Computed values

PtPd3Si3Ge (space group Cc) by PET-OMat-S (machine-learned potential) -> shear modulus (Hill average) 55.77 GPa, Young's modulus (Hill average) 148.1 GPa, highest zone-centre vibration of the computed cell 359.3 cm⁻¹, energy of mixing from PtPd3Si4 and PtPd3Ge4 in the Cmc21 structure 15.20 meV/atom, Poisson's ratio (Hill average) 0.328, longitudinal speed of sound in a polycrystal 4.932 km/s
gamma-CuBr by PET-MAD-S 1.6 (machine-learned potential) -> shear modulus (Hill average) 11.07 GPa, Young's modulus (Hill average) 31.04 GPa, elastic constant C11 60.23 GPa, elastic constant C12 48.89 GPa, elastic constant C44 17.29 GPa, Poisson's ratio (Hill average) 0.402 [experimental value: C11 = 43.5 GPa, C12 = 34.9 GPa, C44 = 14.7 GPa]
In4AlGa3S3Se5 (space group Pm) by PET-OMAD-S+D3(BJ) (machine-learned potential) -> shear modulus (Hill average) 17.92 GPa, Young's modulus (Hill average) 46.22 GPa, highest zone-centre vibration of the computed cell 383.5 cm⁻¹, energy of mixing from In4Ga4S3Se5 and In4Al4S3Se5 in the Pm structure -0.260 meV/atom, Poisson's ratio (Hill average) 0.289
TiNiSi2 (space group P4/mmm) by PET-OMat-S (machine-learned potential) -> shear modulus (Hill average) 51.48 GPa, Young's modulus (Hill average) 138.0 GPa, elastic constant C11 188.1 GPa, elastic constant C12 138.7 GPa, elastic constant C13 107.6 GPa, elastic constant C33 214.1 GPa
TiTaSiGe (space group Pmm2) by PET-OMAD-S (machine-learned potential) -> shear modulus (Hill average) 73.06 GPa, Young's modulus (Hill average) 189.8 GPa
NiCuAl3 (space group P3m1) by SevenNet-l3i5 (machine-learned potential) -> shear modulus (Hill average) 47.57 GPa, Young's modulus (Hill average) 126.8 GPa, elastic constant C11 191.5 GPa, elastic constant C12 101.0 GPa, elastic constant C13 80.18 GPa, elastic constant C33 232.3 GPa
TiW4 (space group C2/m) by EAM (force field) -> shear modulus (Hill average) 124.3 GPa, Young's modulus (Hill average) 318.0 GPa
MoGeSi (space group Pnma) by MACE-MPA-0 (machine-learned potential) -> shear modulus (Hill average) 120.1 GPa, Young's modulus (Hill average) 297.8 GPa
AuInTe2 (space group P3m1) by PET-OMat-S (machine-learned potential) -> shear modulus (Hill average) 8.80 GPa, Young's modulus (Hill average) 24.30 GPa, elastic constant C11 61.22 GPa, elastic constant C12 41.75 GPa, elastic constant C13 14.43 GPa, elastic constant C33 52.59 GPa
In2AsP (space group P3m1) by GFN1-xTB (tight binding) -> shear modulus (Hill average) 19.52 GPa, Young's modulus (Hill average) 52.88 GPa, elastic constant C11 88.09 GPa, elastic constant C12 48.82 GPa, elastic constant C13 40.55 GPa, elastic constant C33 109.5 GPa
MnCdV2O7 (space group C2) by PET-OMat-S (machine-learned potential) (remark: not the ground state) -> shear modulus (Hill average) 25.50 GPa, Young's modulus (Hill average) 69.39 GPa, highest zone-centre vibration of the computed cell 875.8 cm⁻¹, energy of mixing from Mn2V2O7 and Cd2V2O7 in the C2/m structure -0.358 meV/atom, Poisson's ratio (Hill average) 0.361, longitudinal speed of sound in a polycrystal 5.366 km/s
Ba3Sr (space group Fm-3m) by PET-OMAD-S (machine-learned potential) -> shear modulus (Hill average) 5.30 GPa, Young's modulus (Hill average) 13.29 GPa, energy of mixing from Sr and Ba in the Im-3m structure 1.030 meV/atom, Poisson's ratio (Hill average) 0.254
GeBiSbTe4 (space group R3m) by LDA -> shear modulus (Hill average) 28.84 GPa, Young's modulus (Hill average) 70.59 GPa, elastic constant C11 90.93 GPa, elastic constant C12 19.79 GPa, elastic constant C13 28.38 GPa
CoNi4 (space group C2/m) by EAM (force field) -> shear modulus (Hill average) 80.82 GPa, Young's modulus (Hill average) 210.8 GPa, Poisson's ratio (Hill average) 0.304, longitudinal speed of sound in a polycrystal 5.676 km/s, transverse speed of sound in a polycrystal 3.012 km/s, elastic Debye temperature 451.3 K
Al4P3N (space group P-43m) by PET-OMat-S (machine-learned potential) -> shear modulus (Hill average) 54.50 GPa, Young's modulus (Hill average) 138.1 GPa, highest zone-centre vibration of the computed cell 493.2 cm⁻¹, energy of mixing from AlN and AlP in the F-43m structure 171.1 meV/atom, Poisson's ratio (Hill average) 0.267, Vickers hardness (empirical estimate) 8.229 GPa
Ca2TeSe (space group P4/mmm) by PBE -> shear modulus (Hill average) 27.16 GPa, Young's modulus (Hill average) 66.92 GPa, Poisson's ratio (Hill average) 0.232, longitudinal speed of sound in a polycrystal 4.405 km/s, transverse speed of sound in a polycrystal 2.603 km/s, elastic Debye temperature 277.3 K
zinc blende InP by GFN1-xTB (tight binding) -> shear modulus (Hill average) 25.25 GPa, Young's modulus (Hill average) 67.42 GPa, elastic constant C11 90.65 GPa, elastic constant C12 56.72 GPa, elastic constant C44 32.97 GPa, Poisson's ratio (Hill average) 0.335 [experimental value: shear modulus = 34.3 GPa (isotropic average of measured elastic constants), Young's modulus = 89 GPa, C11 = 102.2 GPa (single crystal, 298 K), C12 = 57.6 GPa (single crystal, 298 K), C44 = 46 GPa (single crystal, 298 K), Poisson's ratio = 0.369 (zincblende, single crystal, 300 K, stress and transverse strain within {111} plane, from measured elastic constants, ultrasonic wave velocities)]
Cd3Zn2S3Se2 (space group R3m) by Stillinger-Weber (force field) -> shear modulus (Hill average) 38.58 GPa, Young's modulus (Hill average) 96.99 GPa, elastic constant C11 120.8 GPa, elastic constant C12 39.81 GPa, elastic constant C13 37.70 GPa, elastic constant C33 127.3 GPa
Ba5CaN2Sb2 (space group I4/mmm) by MACE-MPA-0+D3(BJ) (machine-learned potential) -> shear modulus (Hill average) 24.79 GPa, Young's modulus (Hill average) 60.30 GPa, highest zone-centre vibration of the computed cell 289.7 cm⁻¹, Poisson's ratio (Hill average) 0.216, longitudinal speed of sound in a polycrystal 3.564 km/s, transverse speed of sound in a polycrystal 2.145 km/s
3C-GaP by PET-OMAD-S (machine-learned potential) -> shear modulus (Hill average) 44.90 GPa, Young's modulus (Hill average) 113.1 GPa, elastic constant C11 118.7 GPa, elastic constant C12 58.06 GPa, elastic constant C44 58.39 GPa, Poisson's ratio (Hill average) 0.259 [experimental value: shear modulus = 56.5 GPa, Young's modulus = 142 GPa, C11 = 140.5 GPa (zinc blende, 300 K), C12 = 62.03 GPa (zinc blende, 300 K), C44 = 70.5 GPa (cubic, single crystal), Poisson's ratio = 0.307 (zincblende)]
GaAlAsSb (space group Pmm2) by PET-OMAD-S (machine-learned potential) -> shear modulus (Hill average) 32.37 GPa, Young's modulus (Hill average) 81.38 GPa
Tc3Ni (space group Pm-3m) by MACE-MPA-0 (machine-learned potential) -> shear modulus (Hill average) 117.8 GPa, Young's modulus (Hill average) 313.6 GPa, highest zone-centre vibration of the computed cell 194.6 cm⁻¹, energy of mixing from Tc and Ni in the Fm-3m structure -52.34 meV/atom, Poisson's ratio (Hill average) 0.332, longitudinal speed of sound in a polycrystal 6.569 km/s
GaPb2Sn2 (space group P2/c) by PET-OMat-S (machine-learned potential) -> shear modulus (Hill average) 8.80 GPa, Young's modulus (Hill average) 24.69 GPa
CoPdNi (space group P3m1) by EAM (force field) -> shear modulus (Hill average) 55.82 GPa, Young's modulus (Hill average) 150.0 GPa, elastic constant C11 254.7 GPa, elastic constant C12 122.7 GPa, elastic constant C13 104.6 GPa, elastic constant C33 268.9 GPa
ZnTiO3 (space group Pna2_1) by r2SCAN -> shear modulus (Hill average) 82.42 GPa, Young's modulus (Hill average) 214.0 GPa, Poisson's ratio (Hill average) 0.298, longitudinal speed of sound in a polycrystal 7.308 km/s, transverse speed of sound in a polycrystal 3.920 km/s
Ga4Sb3As (space group P-43m) by CHGNet 0.3.0 (machine-learned potential) -> shear modulus (Hill average) 6.65 GPa, Young's modulus (Hill average) 18.76 GPa, energy of mixing from GaAs and GaSb in the F-43m structure -5.450 meV/atom, Poisson's ratio (Hill average) 0.410, Vickers hardness (empirical estimate) 1.004 GPa, longitudinal speed of sound in a polycrystal 2.879 km/s
Co6NiPtSi8 (space group R3) by MACE-MPA-0 (machine-learned potential) -> shear modulus (Hill average) 95.23 GPa, Young's modulus (Hill average) 250.9 GPa, elastic constant C11 357.9 GPa, elastic constant C12 164.5 GPa, elastic constant C13 161.8 GPa, elastic constant C33 372.1 GPa
HfZr2CN2 (space group P-3m1) by PET-OMat-S (machine-learned potential) -> shear modulus (Hill average) 148.5 GPa, Young's modulus (Hill average) 366.4 GPa, elastic constant C11 427.5 GPa, elastic constant C12 128.6 GPa, elastic constant C13 138.8 GPa, elastic constant C33 394.7 GPa
CdHgZn3S5 (space group R3m) by Stillinger-Weber (force field) -> shear modulus (Hill average) 32.27 GPa, Young's modulus (Hill average) 85.87 GPa, elastic constant C11 135.9 GPa, elastic constant C12 60.94 GPa, elastic constant C13 58.65 GPa, elastic constant C33 131.0 GPa
In3Al2As2P3 (space group Cm) by SevenNet-0 (machine-learned potential) -> shear modulus (Hill average) 27.11 GPa, Young's modulus (Hill average) 70.87 GPa, highest zone-centre vibration of the computed cell 377.1 cm⁻¹, energy of mixing from In3Al2As5 and In3Al2P5 in the Imm2 structure 4.239 meV/atom, Poisson's ratio (Hill average) 0.307, Vickers hardness (empirical estimate) 4.094 GPa
TiGe2O6 (space group C2) by SevenNet-0 (machine-learned potential) -> shear modulus (Hill average) 16.57 GPa, Young's modulus (Hill average) 39.39 GPa, highest zone-centre vibration of the computed cell 928.0 cm⁻¹, energy of mixing from GeO2 and TiO2 in the P3221 structure -6.171 meV/atom, Poisson's ratio (Hill average) 0.189, longitudinal speed of sound in a polycrystal 3.638 km/s
Hf2Co3GeSi3 (space group Amm2) by MACE-MPA-0 (machine-learned potential) -> shear modulus (Hill average) 55.72 GPa, Young's modulus (Hill average) 150.1 GPa, highest zone-centre vibration of the computed cell 356.3 cm⁻¹, Poisson's ratio (Hill average) 0.347, longitudinal speed of sound in a polycrystal 5.124 km/s, transverse speed of sound in a polycrystal 2.483 km/s